Calculated properties

When bulk ZnO (hexagonal) is measured, the band gap is 3.2 eV (300 K, direct). Calculations on a rock-salt zinc(II) oxide(001) slab (4.3 Å thick film) with LDA yield a calculated VBM–CBM gap of 0.74 eV.

With r²SCAN, we obtain for SrCaZn$_4$P$_4$ [C2/m, monoclinic] a calculated VBM–CBM gap of 1.10 eV.

Calculations on CdSnHg2Te4 [P4/mmm] with r²SCAN yield a calculated VBM–CBM gap of 0.00 eV.

In the lab, bulk Os (P63/mmc) shows a band gap of 0 eV (a metal, no gap). Calculations on a hexagonal close-packed osmium(10-10) slab (7.1 Å thick film) with rev-vdW-DF2 yield a calculated VBM–CBM gap of 0.00 eV.

In the lab, LaPO4 (P21/c) shows a band gap of 8.7 eV. Calculations on zircon-type lanthanum orthophosphate with HSE yield a calculated VBM–CBM gap of 7.46 eV.

In the lab, bulk KF (Fm-3m) shows a band gap of 10.5 eV. With r²SCAN, we obtain for a rock-salt potassium fluoride(001) slab (5.3 Å thick film) a calculated VBM–CBM gap of 5.94 eV.

With GGA-PBEsol, we obtain for Cd$_6$Hg$_2$MgZnSe$_{10}$ [P1, triclinic] a calculated VBM–CBM gap of 0.33 eV.

When bulk InP (zincblende, F-43m) is measured, the band gap is 1.34 eV (300 K, direct). With GLLB-SC, we obtain for a (110) slab of InP (indium(III) phosphide) (10.5 Å thick film) a calculated VBM–CBM gap of 2.03 eV.

As measured, LaPd3 (Pm-3m) has a band gap of 0 eV (a metal, no gap). Calculations on AuCu3-type LaPd$_3$ with GGA-PBEsol yield a calculated VBM–CBM gap of 0.00 eV.

When WTe2 (1T', 6-layer polytype) is measured, the band gap is 0.06 eV (quantum spin Hall monolayer on bilayer graphene/6H-SiC, scanning tunneling spectroscopy). Calculations on a sheet of 2H-WTe2 [P63/mmc] (4 layers) with rev-vdW-DF2 yield a calculated VBM–CBM gap of 0.88 eV.

With r²SCAN, we obtain for In$_2$Ga$_4$ScAlO$_{12}$ [P1, triclinic] a calculated VBM–CBM gap of 2.85 eV.

Calculations on ordered Cs$_{0.5}$Rb$_{0.5}$I [R-3m, rhombohedral] with HSE06@PBE yield a calculated VBM–CBM gap of 4.70 eV.

Calculations on an AlBN$_2$(11-20) slab [P3m1, trigonal] (10.0 Å thick film) with HSE06@PBE yield a calculated VBM–CBM gap of 3.80 eV.

With GGA-PBE, we obtain for ordered Cd$_{0.5}$Zn$_{0.5}$S [P3m1, trigonal] a calculated VBM–CBM gap of 1.31 eV.

Calculations on the (10-10) surface of hexagonal-diamond Ge [P63/mmc] (10.4 Å film, hydrogen-capped) with GGA-PBEsol yield a calculated VBM–CBM gap of 0.65 eV.

Calculations on a Na$_5$LiC$_6$(010) slab [Imm2, orthorhombic] (12.1 Å thick film) with LDA yield a calculated VBM–CBM gap of 3.30 eV.